Calculated properties

## Tb4GaSbS9 (Aea2), on the r2SCAN structure
DD-r²SCANH results
remark: 4f levels left out
theoretical least direct gap: 3.43 eV
experiment: band gap = 2.44 eV (orthorhombic)

## Li2In2GeSe6 (Cc), on the r2SCAN+rVV10 structure
PBE0 results
theoretical least direct gap: 2.83 eV
experiment: band gap = 2.3 eV (powder)

## Ga4SnSe7 (Pc), on the r2SCAN+rVV10 structure
G0W0@HSE06 results
theoretical least direct gap: 3.26 eV
experiment: band gap = 2.55 eV (monoclinic, single crystal)

## FeGe(OH)6 (P1)
rev-vdW-DF2 results
theoretical least direct gap: 0.28 eV

## K2Ca(CO3)2 (R-3m)
rev-vdW-DF2 results
theoretical least direct gap: 4.45 eV

## chalcopyrite CuGaS2 (I-42d), on the r2SCAN structure
CAM-B3LYP results
theoretical least direct gap: 4.89 eV
experiment: band gap = 2.53 eV (chalcopyrite, 298 K, direct)

## ErBiW2O9 (Pnma)
HSE06, corrected for spin-orbit coupling results
remark: 4f levels left out
theoretical least direct gap: 4.32 eV

## BaZnF4 (Cmc21)
vdW-DF3-opt2 results
theoretical least direct gap: 4.64 eV